{"compound": "Ruddlesden–Popper Sr3Sn2O7", "space_group": "Cmc21", "method": "evGW0", "calculated band gap Eg [eV]": 4.9}
{"compound": "trigonal Gd6O(CO3)6(OH)4", "space_group": "P3", "method": "HSE", "calculated band gap Eg [eV]": 6.1}
{"compound": "tetragonal TaC", "space_group": "I4/m", "system": "spin polarization neglected", "method": "r²SCAN", "calculated band gap Eg [eV]": 0.0}
{"compound": "orthorhombic Bi2SeS2", "space_group": "Pnma", "method": "r²SCAN+D4", "calculated band gap Eg [eV]": 1.6}
{"compound": "Zr2O2SeS", "space_group": "P4mm", "method": "HSE", "calculated band gap Eg [eV]": 1.5}
{"compound": "TlCa16Si7O31F", "space_group": "Pm", "method": "PBE0", "calculated band gap Eg [eV]": 4.7}
{"compound": "orthorhombic Na2Si4O9", "space_group": "Ccc2", "method": "HSE", "calculated band gap Eg [eV]": 6.6}
{"compound": "trigonal K6MgTa2(PO4)6", "space_group": "P-3", "method": "HSE", "calculated band gap Eg [eV]": 5.3}
{"compound": "tetragonal CaSiN2", "space_group": "I-42d", "experiment": "CaSiN2 (orthorhombic, Pbca): optical gap 4.16 eV (powder, diffuse reflection spectrum)", "method": "HSE", "calculated band gap Eg [eV]": 5.4}
{"compound": "hexagonal Sr4Cd2As2Se3", "space_group": "P63/mmc", "method": "G0W0 with spin-orbit coupling", "calculated band gap Eg [eV]": 1.8}
{"compound": "CoCu2GaSb2", "space_group": "I212121", "method": "r²SCAN+rVV10", "calculated band gap Eg [eV]": 0.0}
{"compound": "hexagonal HgMoSe2", "space_group": "P-6m2", "method": "HSE", "calculated band gap Eg [eV]": 0.7}
{"compound": "tetragonal BiAl2Te4", "space_group": "P4/nnc", "method": "HSE", "calculated band gap Eg [eV]": 2.1}
{"compound": "MgCdS2", "space_group": "Pna21", "method": "r²SCAN+rVV10", "calculated band gap Eg [eV]": 2.8}
{"compound": "cubic Mg3SbN", "space_group": "Pm-3m", "experiment": "Mg3SbN (Pm-3m): smallest direct gap 1.3 eV (film, 295 K, optical absorption onset)", "method": "HSE06 with spin-orbit coupling", "calculated band gap Eg [eV]": 1.3}
{"compound": "monoclinic Fe2Cr3O12", "space_group": "C2/c", "method": "r²SCAN+U+rVV10", "calculated band gap Eg [eV]": 1.7}
{"compound": "trigonal ordered Ge0.05Si0.95C", "space_group": "P3m1", "method": "HSE", "calculated band gap Eg [eV]": 3.1}
{"compound": "SrZrN2", "space_group": "P63/mmc", "method": "HSE", "calculated band gap Eg [eV]": 1.4}
{"compound": "GdMg7Hg24PTe31", "space_group": "R3m", "method": "HSE", "calculated band gap Eg [eV]": 0.8}
{"compound": "HgCd2ZnO4", "space_group": "P1", "method": "HSE", "calculated band gap Eg [eV]": 1.4}
{"compound": "trigonal Na2Li7As3", "space_group": "P-3m1", "method": "optB86b-vdW", "calculated band gap Eg [eV]": 1.2}
{"compound": "triclinic Zr15GeO32", "space_group": "P1", "method": "HSE", "calculated band gap Eg [eV]": 5.2}
{"compound": "Cu3ZnAl2Si5AsP12", "space_group": "I-4", "method": "r²SCAN", "calculated band gap Eg [eV]": 0.9}
{"compound": "orthorhombic MgB3N", "space_group": "Immm", "method": "HSE", "calculated band gap Eg [eV]": 1.0}
{"compound": "orthorhombic Ga2TiO5", "space_group": "Cmcm", "method": "r²SCANh", "calculated band gap Eg [eV]": 4.3}
{"compound": "tetragonal RbAu3Ga4", "space_group": "P4/mmm", "method": "r²SCAN+rVV10", "calculated band gap Eg [eV]": 0.0}
{"compound": "orpiment (As2S3)", "experiment": "band gap 2.7 eV (monoclinic alpha (orpiment), optical absorption)", "method": "HSE", "calculated band gap Eg [eV]": 2.7}
{"compound": "trigonal TiO2", "space_group": "P-31m", "experiment": "TiO2 (phase not stated): band gap 3.2 eV", "method": "HSE", "calculated band gap Eg [eV]": 3.5}
{"compound": "orthorhombic SrNb2Se4", "space_group": "Pbcm", "method": "evGW0", "calculated band gap Eg [eV]": 1.1}
{"compound": "monoclinic In2AlP3", "space_group": "Cc", "method": "HSE", "calculated band gap Eg [eV]": 2.2}
{"compound": "monoclinic Cr3Nb9S16", "space_group": "P21", "method": "r²SCAN", "calculated band gap Eg [eV]": 0.0}
{"compound": "Sr3V2O7(O2)", "space_group": "Cm", "method": "HSE", "calculated band gap Eg [eV]": 4.3}